[PBEsol] MgGeN₂ [R3̄m], biaxial ε∥ = +3%, (101̄0) plane: calculated smallest direct gap = 2.500 eV [experimental value: MgGeN2 (Pna21): band gap 4.28 eV (film, optical transmittance)]
[AM05] Ti₃Mg₅ [Pmmm]: density of states within about 0.2 eV of the Fermi level = 1.068 states/eV per atom, spin polarisation near the Fermi level = -12.42 %, largest spin moment on one atom = 0.568 μB
[r²SCAN] delafossite PdCoO₂, uniaxially strained by +1.5% along [11̄00]: mean transverse strain = -0.366 %
[r²SCAN] Co₂GaAl [Fm3̄m]: volume = 11.4 Å³ per atom
[LDA] AlGa₃PAsSb₂ [Pm]: energy of mixing from Ga4PAsSb2 and Al4PAsSb2 in the Amm2 structure = 2.978 meV/atom
[CAM-B3LYP] stannite-type Cu₂ZnGeSe₄, strained +5.4% in shear between [001] and [100]: calculated band gap = 3.32 eV [experimental value: unstrained Cu2ZnGeSe4 (phase not stated): band gap 1.63 eV (direct)]
[HSE06] Na3TaSe4 [I-42m]: calculated band gap = 3.12 eV
[HSE06] Cd₃ZnSTe₃ [R3m]: lowest optical phonon at the zone centre (negative if imaginary) = 26.76 cm⁻¹
[TM] LuTaN2 [P63/mmc]: volume = 11.5 Å³ per atom
[LDA] Al₃GaP₂As₂ [Amm2]: calculated smallest direct gap = 1.344 eV
[r²SCAN] SrCaTi₂F₁₀ [C2]: volume = 15.7 Å³ per atom
[PET-OMat-S (machine-learned potential)] BaSrZn₄In₂Ga₂ [Amm2]: lowest optical phonon at the zone centre (negative if imaginary) = 31.23 cm⁻¹